Simulation summary

- MoZnGa₂Al₁₂Sb₁₆ (I-42m, no. 121): r2SCAN+rVV10 (remark: the magnetic order is undecided) largest site-resolved magnetic moment 1.61 μ_B, saturation magnetization 0.03 T, energy of the lowest non-ferromagnetic order relative to the ferromagnetic state -4 meV per magnetic atom
- PbSnSe₂ (Amm2, no. 38): vdW-DF3-opt2 calculated density 7.31 g/cm³, decomposition energy ΔEd (compound minus competing phases) 25 meV/atom
- CsCuSiTe₂S (C222₁, no. 20): r2SCAN+rVV10 magnetic moment per atom 0.00 μ_B/atom
- TiMo₃C₄ (R3m, no. 160): r²SCAN mean atomic volume 10.2 Å³ per atom
- Sr₇ZnMn₁₆F₄₈ (P31m, no. 157): HSE06 (remark: the magnetic order is undecided) largest site-resolved magnetic moment 4.29 μ_B, saturation magnetization 0.42 T, energy of the lowest non-ferromagnetic order relative to the ferromagnetic state -1 meV per magnetic atom
- scheelite-type PuGeO₄: r2SCAN+U G 75 GPa, modulus of elasticity in tension 199 GPa
- YHf₂ZrN₄ (P6₃/mmc, no. 194): r²SCAN mean atomic volume 12.4 Å³ per atom
- YO(OH) (I4/m, no. 87): r²SCAN magnetic moment per atom 0.00 μ_B/atom
- AgCu₂VO₄ (C2/c, no. 15): r²SCAN (remark: no self-trapped carrier was found) energy gain on self-trapping of an excess electron 0.00 eV
- Zn₃In₂F₈ (C2/m, no. 12): a hybrid's calculation of manganese's light (HSE06 ΔSCF on r2SCAN+U's structure, scaled to measurement) emission energy Eem of Mn²⁺ 2.03 eV
- AuScW₂N₄ (P6₃/mmc, no. 194): r²SCAN calculated density 12.26 g/cm³, atomisation energy per atom 6.12 eV atom⁻¹, N(EF) 0.211 per eV per atom
- Ba₂NbVC₂N₂ (Pmma, no. 51): r²SCAN magnetic moment per atom 0.00 μ_B/atom
- LiAgAu₂Ti₂O₆ (Ama2, no. 40): r²SCAN G 47 GPa, modulus of elasticity in tension 127 GPa
- Lu4TaC4 (C2/m): r²SCAN (remark: the magnetic order is undecided) magnetic moment per atom 0.10 μ_B/atom
- Al₆AsP₅ (P31m, no. 157), Si_P: r2SCAN+rVV10, against HSE06's band edges EC − ED 2.36 eV, dopant acceptor ionisation energy from the valence-band edge 0.72 eV, deepest defect level measured from the nearest band edge 0.72 eV
- TiRu₇O₁₆ (Immm, no. 71): r²SCAN magnetic moment per atom 0.08 μ_B/atom
- Ba₃Sr₉Bi₄I₆Br₆ (P4/mmm, no. 123): HSE06 formation enthalpy -1.77 eV atom⁻¹
- Ti2ON (P63/mmc): r²SCAN formation enthalpy -2.32 eV atom⁻¹
- Hf₅Pt₂In₄ (Pnma, no. 62): r²SCAN calculated density 12.88 g/cm³, decomposition energy ΔEd (compound minus competing phases) -7 meV/atom, atomisation energy per atom 5.41 eV atom⁻¹, N(EF) 0.41 per eV per atom
- GdLuO₃ (Pnma, no. 62), site: Lu: r2SCAN+U ΔSCF, scaled to measurement est. first 4f-to-5d transition energy of Ce(III) in absorption 2.55 eV
- BaAu₂SnSe₄ (C222₁, no. 20): HSE06 calculated electronic band gap 1.54 eV
- HgInAlTe₄ (I-4, no. 82), Hᵢ: the study of a defect in HSE06 (with r2SCAN's lattice and size correction) donor level below the CBM (HSE06) 0.50 eV, acceptor transition level of the defect above the valence band maximum (HSE06) 1.26 eV, deepest defect level from the nearest band edge (HSE06) 0.50 eV, HSE06 ΔE_form(H_i, q = +1) at the top of the valence band with the chemical potential taken from H₂ gas 0.58 eV
- cristobalite-type BAsO₄: r²SCAN calculated density 3.63 g/cm³, decomposition energy ΔEd (compound minus competing phases) -60 meV/atom, atomisation energy per atom 5.23 eV atom⁻¹; vs measured: density 3.64 g/cm³ (tetragonal, 298 K)
- Ta₃S₄ (P6₃/m, no. 176): r²SCAN G 57 GPa, modulus of elasticity in tension 143 GPa
- Si4O7Te (Cmc21): r²SCAN formation enthalpy -2.60 eV atom⁻¹
- CsSc₂ZrTe₂ (P4/mmm, no. 123): PBEsol formation enthalpy -0.85 eV atom⁻¹
- LiMg₃₀IrV₁₆O₇₂ (P3, no. 143): r²SCAN magnetic moment per atom 0.00 μ_B/atom
- BaZnO₂ (I-42d, no. 122): r²SCAN formation enthalpy -2.17 eV atom⁻¹
- Y3ScO6 (Ia-3), (111) surface: r²SCAN valence band maximum below the vacuum level 5.73 eV
- Fe₂CoNiAs₈ (P-1, no. 2): r²SCAN G 95 GPa, modulus of elasticity in tension 230 GPa
- (130)-oriented GaAl₂Te₃ surface (Cmc2₁, no. 36): r2SCAN+D4 surface energy σ 0.54 J/m2
- SrAs2O6 (P63/mcm): r²SCAN mean atomic volume 12.4 Å³ per atom